crystal; symmetry; experimental value; functional; cell volume per atom [Å3/atom]
SrMgBi; I4/mmm, no. 139; -; SOGGA; 30
rutile germanium dioxide; -; volume = 9.22 Å³/atom (diffraction); HSE06 hybrid DFT; 9